Computed values

compound & symmetry & system & functional & remark & result & experiment \\
\hline
HgF & I4/mmm & - & r2SCAN+D4 & - & lattice parameter along the a axis 3.636 angstrom; length of lattice vector c 10.986 angstrom & a = 3.673, c = 10.884 Å \\
hexagonal CrH & - & - & r2SCAN0 & - & G (polycrystalline average) 67.6 GPa; Young's modulus of a randomly oriented polycrystal 162 GPa; Poisson's ratio of a randomly oriented polycrystal 0.201; elastic tensor component C$_{11}$ 202 GPa; elastic tensor component C$_{12}$ 52.2 GPa; elastic tensor component C$_{13}$ 38.5 GPa & - \\
Cs2HfF6 & P-3m1 & - & vdW-DF3-opt2 & - & calculated VBM–CBM gap 7.4 eV & - \\
Ti$_3$SiC$_2$ MAX phase & - & - & OFR2 & - & ΔH$_f$ -1.0 eV per atom & - \\
MAX-phase Ti$_2$GaN & - & - & hybrid DFT (HSE06) & - & lattice parameter along the a axis 2.979 angstrom; length of lattice vector c 13.284 angstrom & a = 3, c = 13.3 Å \\
long-period superstructure epsilon-Cu$_3$Sn & - & - & r2SCAN+D3 & - & volume per atom 14 Å^3/atom & volume = 14.29 Å³/atom (293 K, diffraction) \\
Eu$_3$Sb$_4$S$_9$ & Pnma & r2SCAN-optimized structure & HISS & - & calculated VBM–CBM gap 1.0 eV & - \\
PdCrO$_2$ & R-3m & - & PBE+U & - & site-resolved spin magnetic moment of Cr 2.43 μB & ordered moment = 2.2 μB (for Cr, at 2 K, by neutron diffraction, on a single crystal) \\
NaV$_2$O$_4$ & C2/c & - & vdW-DF-cx & - & lattice parameter along the a axis 12.005 angstrom; cell length b 5.574 angstrom; length of lattice vector c 4.859 angstrom; beta 105.66 degrees & - \\
Tl$_4$Ta$_2$S$_{11}$ & P-1 & - & r2SCAN0 & - & calculated lowest direct bandgap 3.22 eV & - \\
CrF$_3$ & R-3c & - & DFT (r2SCAN) & in its own antiferromagnetic order & net magnetic moment μ 0.0 μB per atom & - \\
NaB$_3$O$_5$ & P2$_1$/c & - & DFT-PBE & - & volume per atom 12 Å^3/atom & volume = 11.12 Å³/atom (diffraction) \\
CoCO$_3$ & R-3c & - & DFT-PBE & - & site-resolved spin magnetic moment of Co 2.49 μB & - \\
B20 RuGe & P2$_1$3 & - & vdW-DF2 & - & lattice parameter along the a axis 5.070 angstrom & a = 4.85 Å (cubic) \\
GdPd$_3$ & Pm-3m & - & LAK & - & volume per atom 19 Å^3/atom & volume = 16.98 Å³/atom (diffraction) \\
demicheleite-(Br) (BiSBr) & Pnma & - & LAK & - & lattice parameter along the a axis 8.511 angstrom; cell length b 4.173 angstrom; length of lattice vector c 10.131 angstrom & a = 8.155, b = 4.064, c = 9.86 Å (powder X-ray diffraction, on the paper's own axes) \\
Ba$_4$Ag$_3$Ge$_{20}$ & Pm-3n & - & rVV10 & - & volume per atom 25 Å^3/atom & volume = 23.59 Å³/atom (diffraction) \\
cubic CsPbCl$_3$ & Pm-3m & based on the r²SCAN-rVV10 crystal structure & G0W0 from r2SCAN & - & calculated VBM–CBM gap 3.8 eV & - \\
scacchite (MnCl$_2$) & - & - & rVV10 & - & site-resolved spin magnetic moment of Mn 4.33 μB & - \\
CsCl-type HfRh & - & - & r2SCAN+D4 & - & v$_L$ 4.00 km s⁻¹; transverse acoustic velocity 1.20 km s⁻¹; characteristic Debye temperature Θ 132 K & HfRh (phase not stated): Debye temperature = 270 K (calorimetric, annealed 3 h at 1600 C) \\
rock-salt KCl & Fm-3m & - & DFT (r2SCAN) & - & G (polycrystalline average) 10.4 GPa; Young's modulus of a randomly oriented polycrystal 26.6 GPa; Poisson's ratio of a randomly oriented polycrystal 0.271; elastic tensor component C$_{11}$ 46.3 GPa; elastic tensor component C$_{12}$ 5.8 GPa; elastic tensor component C$_{13}$ 5.8 GPa & shear modulus = 10.2 GPa (polycrystal, 99% dense), Young's modulus = 24 GPa (single crystal, 298 K, forged), Poisson's ratio = 0.278 (NaCl structure, polycrystal, 298 K, Voigt-Reuss-Hill average of single-crystal constants, from single-crystal elastic constants), C11 = 39.8 GPa (rock-salt, single crystal, 293 K), C12 = 6.9 GPa (295 K) \\
W5B21 & P63/m & - & B3LYP & - & ΔH$_f$ -0.2 eV per atom & - \\
Ni$_2$NbSn & Fm-3m & - & r2SCAN0 & - & volume per atom 14 Å^3/atom & volume = 14.58 Å³/atom (diffraction) \\
inyoite (CaB$_3$O$_3$(OH)$_5$·4H$_2$O) & - & - & BEEF-vdW & - & lattice parameter along the a axis 8.608 angstrom; cell length b 12.481 angstrom; length of lattice vector c 10.867 angstrom; beta 114.09 degrees & - \\
wittichenite (BiCu$_3$S$_3$) & - & - & revTPSS & it relaxed far from the starting structure & volume per atom 18 Å^3/atom & volume = 19.26 Å³/atom (diffraction) \\
spinel HgCr$_2$S$_4$ & - & - & hybrid DFT (HSE06) & - & volume per atom 19 Å^3/atom & - \\
L12 ZrRh$_3$ & - & - & HSEsol & - & G (polycrystalline average) 144 GPa; Young's modulus of a randomly oriented polycrystal 363 GPa; Poisson's ratio of a randomly oriented polycrystal 0.264; elastic tensor component C$_{11}$ 401 GPa; elastic tensor component C$_{12}$ 185 GPa; elastic tensor component C$_{13}$ 185 GPa & - \\
zinc-blende BP & F-43m & - & revPBE & - & highest vibrational frequency at Γ including longitudinal-transverse optical splitting 797 cm-1; wavenumber of the LO mode at the zone centre 797 cm-1 & zone-centre LO phonon = 25 THz \\
LiGaO2 & Pna21 & - & r2SCAN+D3 & - & bulk modulus 99 GPa & - \\
Heusler Co$_2$TiSn & Fm-3m & - & AM05 & - & volume per atom 13 Å^3/atom & volume = 13.91 Å³/atom (diffraction) \\
BiMnO3 & C2/c & - & DFT-PBE & - & site-resolved spin magnetic moment of Mn 3.38 μB & BiMnO3 (monoclinic perovskite, C2): ordered moment = 3.2 μB (for Mn, 20 K, neutron powder diffraction) \\
marcasite-type OsP$_2$ & - & - & B3LYP & - & volume per atom 15 Å^3/atom & volume = 14.64 Å³/atom (diffraction) \\